First-principles data

| Compound | Space group | Case | observed | Functional | Volume [Å3/atom] |
|---|---|---|---|---|---|
| B1 Ni6 Si2 | P$\bar{6}$2m, No. 189 | - | volume = 10.38 Å³/atom (diffraction) | PW91 | 10.4 |
| HgIn5 | P-6m2 | - | - | PBEsol | 25.2 |
| fcc Ni | - | - | volume = 10.94 Å³/atom (diffraction) | PBEsol | 10.4 |
| CuSe | P4/nmm | +1.6% biaxial strain in the (001) plane | unstrained CuSe (P63/mmc): volume = 19.31 Å³/atom (diffraction) | PBE+D3(BJ) | 18.3 |